First-principles data

| Crystal | Space group | System | Theory | Remark | Result | experimental value |
|---|---|---|---|---|---|---|
| Sn3SiGe2 | Imm2 | - | vdW-DF-cx | - | average DOS within approximately ±0.4 eV of the Fermi level 0.131 states/eV per atom | - |
| Al5BN6 | P-62m | - | DFT-LDA | doubtful: it includes the strain energy of another functional's geometry | E_mix (ref. BN and AlN, both P-6m2) 136.9 meV/atom | - |
| NiPdGe2 | P2_1/m | (010) surface plane, film 5.3 angstroms in thickness | DFT (PBEsol) | - | γ_surf 1.45 J m⁻² | - |
| TiGeSi | C2/c | - | DFT (PBE) | - | lattice parameter a 4.936 Å; b 8.469 Å; c-axis lattice parameter 4.998 Å; ρ 5.424 g cm⁻³; ⟨dNN⟩ 2.590 Å; angle β between the conventional lattice vectors a and c 119.4 ° | - |
| thortveitite (Sc2Si2O7) | - | neutral vacant O site (site 3 of 3), 33-atom simulation cell, with respect to the elemental phases | DFT (PBE) | doubtful: it includes the strain energy of another functional's geometry | formation energy 5.65 eV | - |
| RuO2 | P42/mnm | (001) surface, 6.2 Å film | DFT (PBE) | - | average DOS within approximately ±0.2 eV of the Fermi level 0.562 states/eV per atom | - |
| NiFeB2 | Amm2 | (010) surface plane, film 7.1 angstroms in thickness | DFT (PBEsol) | - | ⟨dNN⟩ 1.924 Å; separation of the film's two opposite outermost atomic planes 5.669 Å; shortest nearest-neighbor distance 1.754 Å | - |
| ZrHfCN | P4/mmm | neutral vacant Zr site, 32 atoms/cell | DFT (PBE) | - | average DOS within approximately ±0.4 eV of the Fermi level 0.229 states/eV per atom | - |
| PdSe2 | Pa-3 | (001) surface plane, film 6.1 angstroms in thickness | RPBE | - | workfunction 4.82 eV | PdSe2 (puckered pentagonal layered, Pbca): work function 4.88 eV (film, 20 layers, Kelvin probe force microscopy) |
| ordered Ga0.5Al0.5As | C2 | (100) surface plane, film 20.3 angstroms in thickness | DFT-LDA | - | VBM depth below vacuum 5.16 eV | - |
| NaH6TeO6F | R3 | neutral interstitial H, 30 atoms/cell | DFT (PBE) | - | greatest distance moved by any host atom 0.715 Å | - |
| MoW2 | I4/mmm | (001) surface plane, film 9.4 angstroms in thickness | WC | - | average DOS within approximately ±0.2 eV of the Fermi level 1.020 states/eV per atom | - |